Simulation summary

Hf2TaNb2N5 (Imm2, orthorhombic) was studied in r²SCAN, where its calculated band-gap energy equals 0.00 eV.

Within vdW-DF-cx, beta-tin Si (I41/amd) is found to have a mean atomic volume of 15.5 Å³ per atom. When Si (Fd-3m) is measured, the volume is 20.02 Å³/atom (diffraction).

Within PBE+D3(BJ), a sheet of WMoSTe3 (Cm) (1 layer) (remark: doubtful) is found to have a CBM depth below vacuum of 3.99 eV.

The (110) face of TaMo (Pm-3m, cubic) (4.5 Å film) was studied in PBE, where its density of states within about 0.2 eV of the Fermi energy equals 1.301 states/eV per atom.